First-principles data

With MACE-MPA-0 (machine-learned potential), we obtain for Mn₄Rh₄Ir₃PtSi₄ (space group P4̄3m) (remark: without LO-TO splitting) a top zone-centre optical mode of 329 1/cm.

With PET-OMat-S+D3(BJ) (machine-learned potential), we obtain for dimercury difluoride (HgF) (space group I4/mmm) (pressurized to 1 GPa) (remark: without LO-TO splitting) a top zone-centre optical mode of 322 1/cm.

Calculations on Hf₂FeIn (space group P4/mmm) with DFT (r2SCAN) (remark: doubtful: it relaxed to a cell whose proportions differ from the given one's by over 8%; without LO-TO splitting) yield a top zone-centre optical mode of 176 1/cm.

Calculations on TaWCoAl6 (space group P2) with PET-OMat-S (machine-learned potential) (remark: without LO-TO splitting) yield a top zone-centre optical mode of 414 1/cm.

With WC, we obtain for MgScPdNi (space group F4̄3m) (remark: without LO-TO splitting) a top zone-centre optical mode of 301 1/cm.

With hybrid DFT (HSE06), we obtain for YTaGe (space group P4/nmm) (remark: without LO-TO splitting) a top zone-centre optical mode of 213 1/cm.

With DFT (PBEsol), we obtain for Fe2AgIn3 (space group P4/mmm) (remark: without LO-TO splitting) a top zone-centre optical mode of 209 1/cm.

With DFT (PBEsol), we obtain for K2Li2MoO4 (space group C2/m) (remark: without LO-TO splitting) a top zone-centre optical mode of 602 1/cm.

Calculations on antifluorite dimagnesium stannide (space group Fm3̄m) with DFT (PBEsol) (remark: without LO-TO splitting) yield a top zone-centre optical mode of 217 1/cm. Measurements on it find a highest zone-centre phonon of 221 cm⁻¹ (antifluorite, ceramic, 300 K, Raman spectroscopy).

With DFT (PBEsol), we obtain for NaCaTlGe (space group F4̄3m) (remark: without LO-TO splitting) a top zone-centre optical mode of 178 1/cm.

Calculations on Ba₂BiH (space group P4/nmm) with DFT (PBEsol) (remark: without LO-TO splitting) yield a top zone-centre optical mode of 798 1/cm.

Calculations on yttrium monoselenide (YSe) (space group Fm3̄m) (keeping the YPo lattice) with DFT (LDA) (remark: without LO-TO splitting) yield a top zone-centre optical mode of 112 1/cm.

With DFT (PBEsol), we obtain for ScBN₂ (space group R3m) (remark: without LO-TO splitting) a top zone-centre optical mode of 978 1/cm.

With DFT (LDA), we obtain for CsHfCl₃ (space group P6₃/mmc) (remark: without LO-TO splitting) a top zone-centre optical mode of 285 1/cm.

With MACE-MPA-0 (machine-learned potential), we obtain for La₂CuIrAs₂O₂ (space group P4̄m2) (remark: without LO-TO splitting) a top zone-centre optical mode of 400 1/cm.

With optPBE-vdW, we obtain for Ca₂Cu₅Al₂ (space group P4/mmm) (remark: without LO-TO splitting) a top zone-centre optical mode of 303 1/cm.